DFT results

When a slab model of the (112̄0) surface of CsMgCl₃ (cesium magnesium trichloride) (thickness t ≈ 7 Å (ordered-cell indices)) is calculated with PBEsol+D3(BJ), the CBM depth below vacuum is 2.0 eV.
We ran GGA-PBE on rhombohedral W₃Mo (R3̄m, No. 166) and found that its volume is 16 Å^3/atom.
When a nanosheet of hexagonal InTe (indium monotelluride) (P6₃/mmc, No. 194) (1L) is calculated with DFT-LDA, the CBM depth below vacuum is 4.2 eV.
We ran GGA-PBEsol on a neutral V_Nb center in trigonal NbSi₂ (niobium disilicide) (P3₂12, No. 153) (supercell of 27 atoms, under niobium-rich conditions) and found that its E_form is 4.1 eV.
As measured, Ag (Fm-3m) has a volume of 16.87 Å³/atom (diffraction). We ran GGA-PBE on Ag (Im-3m) and found that its volume is 18 Å^3/atom.
We ran GGA-PBE on cubic CoNi₃Al₄ (Im3̄m, No. 229) and found that its average DOS within approximately ±0.4 eV of the Fermi level is 0.481 states/eV per atom, its electron spin polarization in an energy window around E_F is -13.46 % and its largest on-site spin moment is 0.809 μB.
We ran r²SCAN on I substituting for Se (site 2 of 3) in a sheet of W2Mo2S5Se3 (16.7% I) (remark: doubtful) and found that its CBM depth below vacuum is 3.7 eV.
We ran GGA-PBE on the (100) surface of CaHgF4 (Cmmm) (10.9 Å film) and found that its ionization potential is 7.8 eV.
We ran GGA-PBE on the (112̄0) surface of rhombohedral MgZnO₂ (R3m, No. 160) (6.5 Å slab) and found that its ionization potential is 5.6 eV.
When Ba3Pd6P3Sb2As (Cm) is calculated with PET-OMAD-S (machine-learned potential), the volume is 22 Å^3/atom.
When hexagonal GaI₃O₉ (P6₃, No. 173) is calculated with r²SCAN+D3(BJ)-ATM, the heat of formation is -0.7 eV/atom.
When a N_O center in β-cristobalite silicon dioxide (I4̄2d, No. 122) (substituted fraction x = 1/16) is calculated with r²SCAN, the a-axis length is 4.958 Å, the length of lattice vector c is 7.410 Å, the average distance from the dopant site to its 2 nearest neighbors is 1.702 Å and the relative variation of the volume per atom is 1.117 %.
When an Al_Zn center in rhombohedral CdZnSeTe (R3m, No. 160) (x_Al = 25%) is calculated with HSE, the calculated largest energy gap near the Fermi level is 0.433 eV and the calculated occupied-unoccupied gap is 0.000 eV.
We ran GGA-PBE on a Bi_Sn center in hexagonal SnSiC₂ (P6₃mc, No. 186) (x_Bi = 12.5%) (remark: doubtful: the moment doesn't fit the electron count, so bands are partly filled on this k-mesh) and found that its M_tot per cell is 0.562 μB and its largest on-site spin moment is 0.137 μB.
When Zr substituting for Ta (12-fold site) in Ta3B4 (Immm) (1 in 15) is calculated with GGA-PBEsol, the substitution energy is -0.9 eV.
As measured, Pt2Si (I4/mmm) has a work function of 5.6 eV (approximate mid-value of reported values). When the (100) surface of α-diplatinum silicide (7.9 Å slab) is calculated with GGA-PBE, the workfunction is 5.2 eV.
We ran PBEsol+D3(BJ) on a neutral Liᵢ center in orthorhombic InGaPSb (Pmm2, No. 25) (32-atom host supercell, chemical potentials taken from the elemental phases) (remark: doubtful: it includes the strain energy of another functional's geometry) and found that its E_form is -0.5 eV.
When the (010) surface of monoclinic TiPdSi₂ (P2₁/m, No. 11) (7.1 Å slab) is calculated with DFT-LDA (remark: doubtful: it includes the strain energy of another functional's geometry), the surface formation energy is 1.8 J/m2.
When the (110) surface of tetragonal Fe₂CoNi (P4/mmm, No. 123) (8.1 Å slab) is calculated with MACE-MPA-0 (machine-learned potential), the surface formation energy is 2.2 J/m2.
We ran GGA-PBE on a neutral V_N center (site 7 of 8) in monoclinic ScB₇N₈ (Cm, No. 8) (48-atom host supercell, chemical potentials taken from the elemental phases) (remark: doubtful: it includes the strain energy of another functional's geometry) and found that its E_form is 8.0 eV.
We ran MACE-MPA-0 (machine-learned potential) on orthorhombic Ca₃GeO (Imma, No. 74) and found that its heat of formation is -1.6 eV/atom.
When a Sb_Ge center in rhombohedral Pd₄Al₃Ge (R3, No. 146) (substituted fraction x = 1/4) is calculated with r²SCAN (remark: doubtful), the average DOS within approximately ±0.4 eV of the Fermi level is 0.255 states/eV per atom.
When monoclinic Al₅InP₆ (Cm, No. 8) is calculated with PET-OMAD-S+D3(BJ) (machine-learned potential), the volume is 21 Å^3/atom.
We ran PBE+D3(BJ) on a neutral V_F center in rutile magnesium fluoride (P4₂/mnm, No. 136) (24-atom supercell) (remark: doubtful: a missing or small moment may come from starting with too little spin, or none) and found that its M_tot per cell is 0.000 μB and its largest on-site spin moment is 0.000 μB.